Simulation summary

| formula | symmetry | method | average volume per atom [Å^3/atom] | measured |
|---|---|---|---|---|
| marcasite LiO2 | Pnnm, #58 | r²SCAN | 8.9 | volume = 9.61 Å³/atom (diffraction) |
| stannite-type Cu2HgSiTe4 | - | HSE06 | 28.2 | - |
| tetragonal CaMnGe | P4/nmm, #129 | r²SCAN | 21.4 | volume = 21.68 Å³/atom (diffraction) |
| ZrV2O7 | Pa-3 | r²SCAN | 17.7 | - |
| BeGeN2 | Pmc21 | r2SCAN+rVV10 | 9.1 | - |
| antiperovskite Co3SnC | Pm-3m | r²SCAN | 11.2 | - |
| AlV2O4 | I41/amd | r2SCAN+U | 10.1 | AlV2O4 (Fd-3m): volume = 9.82 Å³/atom (diffraction) |
| cubic Ta3Zn2GaC | Fd-3m, #227 | r²SCAN | 14.2 | - |